Calculated properties

With r²SCAN+rVV10, we obtain for Li₃TaO₄ [I4/mmm, no. 139] a magnetization M of 0.0 μB per atom.
With r²SCAN, we obtain for Th₂Rh₂Pb [P4/mbm, no. 127] a magnetization M of 0.0 μB per atom.
With r²SCAN, we obtain for BaPdH [P2₁/c, no. 14] a formation energy of -0.6 eV/atom.
With HSE06+D3, we obtain for PICl₄ [Pbcm, no. 57] a calculated direct band gap of 2.99 eV, a mass density of 2.68 g cm⁻³ and an energy relative to the most stable decomposition products of 59 meV/atom.
With an optimally tuned hybrid with spin-orbit coupling, we obtain for MgZnO₂ [P4/mmm, no. 123] a calculated E_g of 4.6 eV. In experiments on MgZnO2 (alloy, P63mc), the band gap is 4.5 eV (film).
With r²SCAN, we obtain for YPd₂Si₂ [I4/mmm, no. 139] a mass density of 7.01 g cm⁻³, an atomization energy per atom of 5.31 eV/atom and a total DOS at the Fermi energy of 0.42 per eV per atom.
With r²SCAN, we obtain for USiS [P4/nmm] a V/N of 20 Å3/atom. Experimentally, USiS (P4/nmm) has a volume of 19.59 Å³/atom (diffraction).
Calculations on the (103) surface plane of Zr₂Ir [I4/mmm, no. 139] with GGA-PBE yield a WF of 4.0 eV.